Simulation summary

Y4S3O4 (Amm2) | hybrid DFT (HSE06) | computed widest gap near the Fermi level: 3.079 eV | computed gap between filled and empty levels: 3.079 eV
LiO (P4$_{2}$/mnm, tetragonal), neutral vacant O site (Va$_{O}$), simulation box of 32 atoms | hybrid DFT (HSE06) | computed widest gap near the Fermi level: 5.247 eV | computed gap between filled and empty levels: 5.247 eV; vs experiment: undoped LiO (P63/mmc): optical gap 3.0 eV (powder, 295 K, UV/Vis diffuse reflectance)
GeBi$_{4}$Te$_{7}$ (P$\bar{3}$m1, trigonal), S at the Te position (S$_{Te}$) (site 2 of 4), site fraction 1/21 | DD-RSH-CAM | computed widest gap near the Fermi level: 0.731 eV | computed gap between filled and empty levels: 0.731 eV; vs experiment: undoped GeBi4Te7 (P-3m1): band gap 0.21 eV (powder, temperature dependence of resistivity in the intrinsic region)
Sc2ZnO4 (R3m), neutral Zn-on-Sc antisite (4-fold site), 28-atom cell | DFT (r2SCAN) | computed widest gap near the Fermi level: 3.642 eV | computed gap between filled and empty levels: 0.000 eV
delafossite CuGaO2 (R-3m), V substituting for Ga, 14.3% V | hybrid DFT (HSE06) | computed widest gap near the Fermi level: 2.631 eV | computed gap between filled and empty levels: 2.631 eV | net spin moment of the cell: 2 μB | largest spin moment on one atom: 1.865 μB; vs experiment: undoped CuGaO2 (R-3m): band gap 2.55 eV (powder, optical absorption)
MnCO3 (P2/c), neutral Mn vacancy, 40-atom cell | DFT (PBEsol) (remark: not the ground state) | computed widest gap near the Fermi level: 1.111 eV | computed gap between filled and empty levels: 0.000 eV
InAl$_{3}$P$_{2}$Sb$_{2}$ (R3m, rhombohedral), Bi at the Sb position (Bi$_{Sb}$) (next to 4 Al), site fraction 1/8 | AM05 | computed widest gap near the Fermi level: 0.334 eV | computed gap between filled and empty levels: 0.334 eV
Y$_{2}$CoS$_{2}$Te$_{2}$O$_{14}$ (P$\bar{1}$, triclinic), Hf at the Y position (Hf$_{Y}$), site fraction 1/4 | hybrid DFT (HSE06) (remark: doubtful) | computed widest gap near the Fermi level: 2.461 eV
Hf$_{2}$TiN$_{2}$O$_{3}$ (Amm2, orthorhombic) | PBE0 | computed widest gap near the Fermi level: 3.984 eV | computed gap between filled and empty levels: 3.984 eV
Cd$_{3}$ZnS$_{3}$Se (Amm2, orthorhombic) | PBEsol+U | computed widest gap near the Fermi level: 0.740 eV | computed gap between filled and empty levels: 0.740 eV
V$_{4}$O$_{3}$F$_{5}$ (Imm2, orthorhombic), Zr at the vanadium position (Zr$_{V}$) (next to 3 F and 3 O), site fraction 1/12 | HISS (remark: doubtful: the cells may be in different spin or electronic states, so their differences needn't come from the stated change) | computed widest gap near the Fermi level: 1.869 eV | computed gap between filled and empty levels: 1.869 eV | largest spin moment on one atom: 2.402 μB
wurtzite BP | r²SCAN+D3(BJ)-ATM | computed widest gap near the Fermi level: 1.152 eV | computed gap between filled and empty levels: 1.152 eV; vs experiment: BP (F-43m): band gap 2.0 eV (300 K)